DFT results

According to r²SCAN, Ag3B5O9 [P2_12_12_1, #19] has a cell volume per atom of 10.3 A^3/atom. In the lab, it shows a volume of 10.33 Å³/atom (293 K, diffraction).

According to r2SCAN+rVV10, KNa2Sb [Fm-3m] has a cell volume per atom of 28.2 A^3/atom.

At the r²SCAN level, AsKSn [P6_3mc, #186] shows a cell volume per atom of 31.7 A^3/atom. Experimentally, AsKSn (P63mc) has a volume of 31.13 Å³/atom (diffraction).

According to r²SCAN, As3Ni2Pd4 [Amm2, #38] has a cell volume per atom of 14.4 A^3/atom.

According to r²SCAN, CaNi2Zn3 [P6/mmm, #191] has a cell volume per atom of 15.4 A^3/atom.

According to r2SCAN+rVV10, antiperovskite La3InO [Pm-3m] has a cell volume per atom of 25.9 A^3/atom.

According to r²SCAN, GdS3Sc [Pnma, #62] has a cell volume per atom of 21.6 A^3/atom. In the lab, GdS3Sc (Pnma) shows a volume of 21.24 Å³/atom (diffraction).

According to r2SCAN+rVV10, In3ScTe6 [R3, #146] has a cell volume per atom of 31.8 A^3/atom.

At the r²SCAN level, Zr8CO3 [C2/m] shows a cell volume per atom of 16.4 A^3/atom.

According to r²SCAN, N3SnTi4 [P6_3/mmc, #194] has a cell volume per atom of 11.8 A^3/atom.

At the r2SCAN+U level, FeLiO2 [P4_12_12, #92] shows a cell volume per atom of 11.5 A^3/atom.

At the r²SCAN level, Tm3Au3Sb4 [I-43d] shows a cell volume per atom of 23.6 A^3/atom.

According to r2SCAN+rVV10, Pb23Sn8Te32V [Cm, #8] has a cell volume per atom of 33.4 A^3/atom.

According to rev-vdW-DF2, AsF40Sb7 [P-1, #2] has a cell volume per atom of 14.7 A^3/atom.

At the r²SCAN level, OTi3V [Pm-3m, #221] shows a cell volume per atom of 13.7 A^3/atom.

At the r2SCAN+rVV10 level, AgCd2GaSe4 [I-42m, #121] shows a cell volume per atom of 26.4 A^3/atom.

According to r2SCAN+rVV10, CdMg2Te5Zn2 [I-4m2, #119] has a cell volume per atom of 31.5 A^3/atom.

At the r2SCAN+rVV10 level, Bi4K5 [C2/m, #12] shows a cell volume per atom of 41.4 A^3/atom.

At the r²SCAN level, Hf7MoO56P16 [P1, #1] shows a cell volume per atom of 14.6 A^3/atom.

According to PBEsol, Al2O2Y5 [Imma, #74] has a cell volume per atom of 22.2 A^3/atom.

At the r2SCAN+rVV10 level, Ca4CuGa3 [Pmm2, #25] shows a cell volume per atom of 25.2 A^3/atom.

At the r²SCAN level, Sr10MnRu4O20 [I4/mmm] shows a cell volume per atom of 13.6 A^3/atom.

According to r2SCAN+U, NiGeTeO6 [P-31c] has a cell volume per atom of 10.6 A^3/atom.

At the r²SCAN level, Pd7Cd4Ga6 [Im-3m] shows a cell volume per atom of 16.6 A^3/atom.

According to r²SCAN, SiTa [Fm-3m, #225] has a cell volume per atom of 16.9 A^3/atom.

At the HSE06 level, Ca6TiO8 [Fm-3m] shows a cell volume per atom of 13.9 A^3/atom.

According to r²SCAN, Pd4GeAs3 [Pm] has a cell volume per atom of 17.0 A^3/atom.

According to r²SCAN, D8₈ Mn5Si3 has a cell volume per atom of 12.6 A^3/atom. In experiments on it, the volume is 12.44 Å³/atom (diffraction).

According to r²SCAN, In32B [Pm-3m] (no spin) has a cell volume per atom of 25.8 A^3/atom.

According to r²SCAN, HfMo2 [Fd-3m, #227] has a cell volume per atom of 17.9 A^3/atom. Measurements on it find a volume of 18.13 Å³/atom (diffraction).

At the r²SCAN level, Pd17Se15 [Pm-3m, #221] shows a cell volume per atom of 19.1 A^3/atom. In experiments on it, the volume is 18.64 Å³/atom (diffraction).

According to r2SCAN+U, F8NiY2 [C2/m, #12] has a cell volume per atom of 13.0 A^3/atom.